* MoSeTe (space group P-3m1), sheet, 1 layer: HSE06@PBE (remark: doubtful) electron affinity 3.76 eV
* MgO, (110) thin film, thickness ≈ 8 Å: DFT-LDA electron affinity 2.89 eV
* HfSiO₄(110) surface (space group F4̄3m), thickness t = 8.7 Å: PBE0@PBE electron affinity 4.30 eV
* 3R-MoS₂ (space group R3m), two-dimensional (2D) nanosheet, layer number N = 1: HSE06 hybrid DFT (remark: doubtful: the step to a band edge, which was taken from another method's bands, may not hold here) electron affinity 3.96 eV [experiment: MoS2 (P63/mmc): electron affinity 4 eV]
* ZnTe(110) surface (space group F4̄3m), thickness t = 8.5 Å: DFT-LDA electron affinity 3.45 eV [experiment: ZnTe (cubic, F-43m): electron affinity 3.5 eV]
* chalcopyrite InCuSe₂(110) surface, thickness t = 8.2 Å: DFT (PBE) electron affinity 4.09 eV [experiment: InCuSe2 (chalcopyrite, I-42d): electron affinity 4.6 eV (p-type)]
* orthorhombic GeSe, two-dimensional (2D) nanosheet, number of layers: 2: DFT (PBE) electron affinity 3.51 eV [experiment: GeSe (Pnma): electron affinity 4.27 eV (ionisation energy less the band gap)]
* ZnSiN2 (space group R3m), (11-20) surface, 7.6 Å film: PBEsol+D3(BJ) electron affinity 4.41 eV
* Zn₃GeO₄(112̄0) surface (space group R3m), thickness t = 8.5 Å: r2SCAN meta-GGA electron affinity 4.47 eV
* GaIn₂Sb₂As(010) surface (space group Cm), thickness t = 6.7 Å: DFT (PBE) electron affinity 4.36 eV
* MgTiN2 (space group Pnma), (001) surface, 3.6 Å film: DFT (PBE) electron affinity 2.69 eV
* zinc-blende HgSe(110) surface (space group F4̄3m), thickness t = 6.6 Å: DFT (PBE) electron affinity 4.68 eV
* ScSbSe₂Te, two-dimensional (2D) nanosheet: DFT-LDA (remark: doubtful) electron affinity 4.13 eV
* GeSiO4 (space group Cmmm), (010) surface, 6.1 Å film: DFT-LDA electron affinity 5.63 eV
* TiBrCl (space group P4/nmm), (100) surface, 11.5 Å film: TPSS electron affinity 3.64 eV
* Al₂O₃(112̄0) surface (space group R3m), thickness t = 10.6 Å: DFT (PBE) electron affinity 3.40 eV [experiment: Al2O3 (phase not stated): electron affinity 1.35 eV]
* orthorhombic perovskite ZrBaS₃(001) surface, thickness t = 6.9 Å: HSE06@PBE electron affinity 3.82 eV
* AlGaS₃(001) surface (space group C2/m), thickness t = 20.3 Å: HSE06@PBE electron affinity 4.58 eV
* InGa2Al2As5 (space group Imm2), (010) surface, 6.1 Å film: RPBE electron affinity 4.67 eV
* NaNbO3 (space group R3c), (11-20) surface, 8.1 Å film: DFT-LDA electron affinity 4.64 eV
* orthorhombic PbCsBr₃(010) surface (space group Pnma), thickness t = 9.1 Å: DFT (PBEsol) electron affinity 2.76 eV
* CuPt-ordered InGaAs2 (space group R3m), (11-20) surface, 4.2 Å film: DFT (PBE) electron affinity 3.39 eV
* ordered In₀.₅Ga₀.₅S₀.₅Se₀.₅ (space group R3m), two-dimensional (2D) nanosheet, number of layers: 2: HSE06@PBE (remark: doubtful) electron affinity 4.41 eV
* Ta2O5 (space group Pmmn), (010) surface, 6.6 Å film: DFT (PBE) electron affinity 3.59 eV [experiment: Ta2O5 (phase not stated): electron affinity 3.3 eV]